ordered Sn0.25Si0.75O2 (space group P-4, no. 81) by rigid-ion Morse (force field) (remark: doubtful) → V/N 19.6 A^3/atom
Ag3CaGa2 (space group Cmmm, no. 65), (001) plane strained biaxially by +1% by r2SCAN-L → V/N 20.0 A^3/atom
AcF2I (space group P-3m1), -2.4% uniaxial strain along [1-100] by r2SCAN+D3(BJ) → V/N 23.9 A^3/atom
In3GaAs4 (space group P-4m2), +1.5% biaxial strain in the (110) plane by LDA → V/N 26.9 A^3/atom
Ag4Sr (space group I4/mmm, no. 139) by r²SCAN → V/N 22.3 A^3/atom
Nb2MoAu (space group P4/mmm) by PET-OMAD-S (machine-learned potential) → V/N 16.8 A^3/atom
silver (space group Fm-3m, no. 225), (111) plane strained biaxially by -1.5% by optB86b-vdW → V/N 16.8 A^3/atom; vs experiment: unstrained Ag (Fm-3m): volume = 16.87 Å³/atom (diffraction)
BaSrPdO2Se (space group I4/mmm) by MACE-MPA-0 (machine-learned potential) → V/N 20.3 A^3/atom
Ir2MoTa (space group Cmmm, no. 65) by r2SCAN-L → V/N 15.5 A^3/atom
MgSiZr (space group P-6m2, no. 187) by LDA → V/N 17.5 A^3/atom
B3N2As (space group I-4m2) by r²SCAN → V/N 8.2 A^3/atom
ordered In0.5Ga0.25Al0.25P0.75Sb0.25 (space group Cm, no. 8) by LC-ωPBE → V/N 23.9 A^3/atom
BNb2 (space group R3m, no. 160) by r2SCAN+SOC → V/N 14.2 A^3/atom
BeSe2Zn (space group I-42d, no. 122) by PET-MAD-S 1.6 (machine-learned potential) → V/N 19.7 A^3/atom
Ag2MgPd3 (space group P-3m1, no. 164) by HSE06 → V/N 16.1 A^3/atom
AgIn2Pt (space group P4/mmm, no. 123) by HSE06 → V/N 19.0 A^3/atom
NaCl-type mercury selenide by PBEsol → V/N 22.8 A^3/atom; vs experiment: HgSe (F-43m): volume = 28.07 Å³/atom (diffraction)
NdOSbTa (space group P4/nmm, no. 129) by SevenNet-l3i5 (machine-learned potential) → V/N 21.1 A^3/atom
LiCu2Si (space group Fm-3m) by PBEsol → V/N 11.4 A^3/atom; vs experiment: volume = 12.04 Å³/atom (diffraction)
LaO4Y (space group P1, no. 1), (010) plane strained biaxially by +1.5% by HSE06 → V/N 14.4 A^3/atom
At2FY (space group Cm, no. 8) by LDA → V/N 28.1 A^3/atom
ScHfMo4 (space group F-43m), at 5 GPa by r²SCAN → V/N 17.5 A^3/atom
LiTlZrF6 (space group P312), +3% biaxial strain in the (0001) plane by BEEF-vdW → V/N 19.0 A^3/atom
LiTi2IO6 (space group R3) by HSE06 → V/N 11.1 A^3/atom